DFT results

| Compound | Space group | experimental value | Theory | Remark | Mean atomic volume [Å3/atom] |
|---|---|---|---|---|---|
| MgCd2Hg2Se5 | I-4m2 | - | r²SCAN | - | 28.6 |
| Y2CoNi3Si4 | P-4m2, tetragonal | - | GGA-PBEsol | - | 14.3 |
| CaMgLa4Se2S4 | Pm, monoclinic | - | r²SCAN | - | 24.9 |
| Mn6GeGa | Amm2 | - | SevenNet-0 (machine-learned potential) | doubtful | 12.1 |
| Tc2PdPtO8 | P-1, triclinic | - | r²SCAN | - | 10.9 |
| Mn3Ge | R-3m, rhombohedral | - | r²SCAN | - | 13.5 |
| CaCoC | P4/nmm, tetragonal | - | GGA-PBEsol | - | 15.0 |
| zirconium(IV) selenide | P63mc, hexagonal | - | r2SCAN+rVV10 | - | 26.1 |
| Ca6AlFeO2 | Fm-3m, cubic | - | r²SCAN | - | 22.4 |
| BaMnNiP2 | I-4m2, tetragonal | - | MACE-MPA-0 (machine-learned potential) | - | 18.6 |
| Ge5Te6 | C2/m, monoclinic | - | PET-OMAD-S (machine-learned potential) | - | 26.3 |
| TiPtSi2 | Pmn21, orthorhombic | - | GGA-PBEsol | - | 14.2 |
| MoSi2-type Au2Al | - | - | r2SCAN+SOC | - | 16.3 |
| NiCuSb2 | P-3m1, trigonal | volume 18.26 Å³/atom (diffraction) | GGA-PBEsol | - | 17.9 |
| YLuS3 | Cmcm, orthorhombic | - | GGA-PBEsol | - | 21.2 |
| Ti4MoN4 | I4/m, tetragonal | - | PET-OMat-S (machine-learned potential) | - | 10.5 |
| Cu4Hg2Si2S4TeSe3 | P1, triclinic | - | r²SCAN | - | 21.4 |
| Cu2ZnAl2 | Pmmn | - | GGA-PBEsol | - | 14.3 |
| CaY2AlO | P4/mmm, tetragonal | - | GGA-PBEsol | - | 20.7 |
| Y2ScIn3Se6 | C2/m, monoclinic | - | r²SCAN | - | 27.6 |
| NaLiAl2Se4 | I-4, tetragonal | - | GGA-PBEsol | - | 24.7 |
| TiCu2Ni3 | Imm2, orthorhombic | - | r2SCAN+rVV10 | - | 11.7 |
| Hf3In | P63/mmc | - | r²SCAN | - | 21.6 |
| Y2Cu2GeSn | P3m1 | - | GGA-PBEsol | - | 19.5 |